| formula | symmetry | system | measured | theory | remark | result |
|---|---|---|---|---|---|---|
| CdSnS2 | P4/mmm, No. 123 | - | - | LDA (VWN) | - | average DOS within approximately ±0.2 eV of the Fermi level 0.181 states/eV per atom; mean Fermi velocity ⟨vF⟩ 7.367 10⁵ m/s |
| RuSn | P6_3/mmc, No. 194 | - | - | r2SCAN meta-GGA | - | ρ 9.320 g cm⁻³; average nearest-neighbor distance 2.660 Å; unit-cell parameter a 4.186 Å; cell parameter along the c axis 5.160 Å; ⟨d⟩ from the Ru site to its 8 NNs 2.700 Å |
| MgTe | F-43m, No. 216 | -2% axial strain in the [110] direction | unstrained MgTe (F-43m): band gap = 3.6 eV | DSH | - | calculated energy gap 3.65 eV |
| Pb3Sn2Se2Te3 | R3m, No. 160 | - | - | PET-OMAD-S (machine-learned potential) | - | elastic constant C44 43.32 GPa; Hill-averaged Poisson ratio 0.275; isotropic aggregate VP 3.126 km/s; polycrystalline shear wave velocity 1.742 km/s; θD from the mean sound velocity 184.9 K |
| HfZr2VN4 | I4/mmm, No. 139 | - | - | PET-OMat-S (machine-learned potential) | not the ground state | lowest q = 0 optical phonon frequency ν_opt (minus sign if imaginary) -92.05 cm^-1 |
| NaCaLaH6 | P3 | - | - | SCAN | doubtful: it includes the strain energy of another functional's geometry | E_form -0.59 eV atom⁻¹ |
| HfZrTiN3 | P-3m1, No. 164 | - | - | r²SCAN+D3(BJ) | - | average volume per atom 11.0 Å3/atom |
| ZrMoS4 | R3m, No. 160 | - | - | GFN1-xTB (tight binding) | doubtful: it relaxed to a cell whose proportions differ from the given one's by over 8% | bulk modulus 52 GPa |
| KLiBe2Bi2 | P-3m1, No. 164 | - | - | r2SCAN meta-GGA | - | E_form -0.15 eV atom⁻¹ |
| delafossite CuInO2 | - | - | highest zone-centre phonon = 678 cm⁻¹ (3-layer polytype, powder, Raman) | PBEsol+D3 | without LO-TO splitting | ω_max(Γ) 657 cm^-1 |
| Co2NiGa | F-43m, No. 216 | - | - | r2SCAN meta-GGA | - | total magnetic moment per atom 1.00 μB/atom |
| W2O2I7Br | P1, No. 1 | - | - | rVV10 | - | average volume per atom 30.8 Å3/atom |